Mg2YAg (F-43m) by GGA-PBEsol => ΔH_f -0.20 eV per atom
Sc4Ag2InAl (R-3m) by r²SCAN => ΔH_f -0.42 eV per atom
double perovskite cesium sodium lanthanum chloride by PBEsol+D3(BJ) => ΔH_f -2.45 eV per atom; vs measured: formation enthalpy -2391 kJ/mol (ideal cryolite (elpasolite), cubic, single crystal, 298 K, solution calorimetry with thermochemical cycle)
Ti4N3 (I4/mmm) by r²SCAN => ΔH_f -1.74 eV per atom
rhombohedral BiI3 (R-3) by SCAN+rVV10 => ΔH_f -0.69 eV per atom; vs measured: formation enthalpy -150 kJ/mol (298 K)
Zn2CaSr3 (P4/mmm) by HSE (remark: doubtful: it includes the strain energy of another functional's geometry) => ΔH_f -0.09 eV per atom
SnAu3Ag (C2/c) by OFR2 (remark: doubtful: it includes the strain energy of another functional's geometry) => ΔH_f -0.04 eV per atom
NiPt6Fe2 (Fmmm) by HSE (remark: doubtful: it includes the strain energy of another functional's geometry) => ΔH_f -0.44 eV per atom
Al5Ni (P-3m1) by mBEEF (remark: doubtful: it includes the strain energy of another functional's geometry) => ΔH_f -0.18 eV per atom
Cu2Mg (P63/mmc) by r²SCAN => ΔH_f -0.12 eV per atom; vs measured: Cu2Mg (Fd-3m): formation enthalpy -33.55 kJ/mol (calorimetry)
Ag2SiTe3 (Cmc21) by r²SCAN+D3(BJ)+SOC (remark: doubtful: it includes the strain energy of another functional's geometry) => ΔH_f -0.05 eV per atom
CdPb3SSe3 (Imm2) by PET-OMat-S (machine-learned potential) (remark: doubtful: it includes the strain energy of another functional's geometry) => ΔH_f -0.49 eV per atom
Ni2La3N3SbP (Cmcm) by vdW-DF2 (remark: doubtful: it includes the strain energy of another functional's geometry) => ΔH_f -0.93 eV per atom
Ca2Pb (dicalcium plumbide) (Pnma) by PET-OMat-S+D3(BJ) (machine-learned potential) => ΔH_f -0.60 eV per atom; vs measured: formation enthalpy -209.2 kJ/mol (orthorhombic, 298 K)
InZn2LaMg (F222) by SOGGA (remark: doubtful: it includes the strain energy of another functional's geometry) => ΔH_f -0.33 eV per atom
B2 TcV by GGA-PBEsol => ΔH_f -0.37 eV per atom
Pd7Ti3 (C2/m) by HSE (remark: doubtful: it includes the strain energy of another functional's geometry) => ΔH_f -0.74 eV per atom
GaCrAg2F8 (Cmmm) by r²SCAN => ΔH_f -2.35 eV per atom
Au2Ag2GeSb3 (P4/mmm) by GGA-PBEsol => ΔH_f 0.11 eV per atom
La2Se3S (Imm2) by r²SCAN+D4 (remark: doubtful: it includes the strain energy of another functional's geometry) => ΔH_f -2.01 eV per atom
AgPdLaMg (R3m) by GGA-PBEsol => ΔH_f -0.49 eV per atom
Al5As2Sb3 (R3m) by r²SCAN+SOC (remark: doubtful: it includes the strain energy of another functional's geometry) => ΔH_f -0.37 eV per atom
MgGa2SeSTe2 (P1) by r²SCAN => ΔH_f -0.78 eV per atom
Bi2Te2Se (P21/m) by SCAN (remark: doubtful: it includes the strain energy of another functional's geometry) => ΔH_f -0.13 eV per atom; vs measured: Bi2Te2Se (R-3m): formation enthalpy -102 kJ/mol (at 298 K, by electromotive force measurements)
Au2SiO3 (Cc) by GGA-PBEsol => ΔH_f -1.16 eV per atom
AlCu5Pt6 (Cmmm) by MACE-MPA-0 (machine-learned potential) => ΔH_f -0.35 eV per atom
Al5P2AsSb2 (R3m) by r²SCAN => ΔH_f -0.45 eV per atom
Ti6Ru5Ir (Immm) by r²SCAN+SOC (remark: doubtful: it includes the strain energy of another functional's geometry) => ΔH_f -0.87 eV per atom
NbTaLa5O12 (C2) by r²SCAN => ΔH_f -3.60 eV per atom
Sc2AsSb (R-3m) by r²SCAN => ΔH_f -1.35 eV per atom
AuCuO2 (P63/mmc) by HSE (remark: doubtful: it includes the strain energy of another functional's geometry) => ΔH_f -0.23 eV per atom
In8Se7S (R3m) by MACE-MPA-0+D3(BJ) (machine-learned potential) => ΔH_f -0.52 eV per atom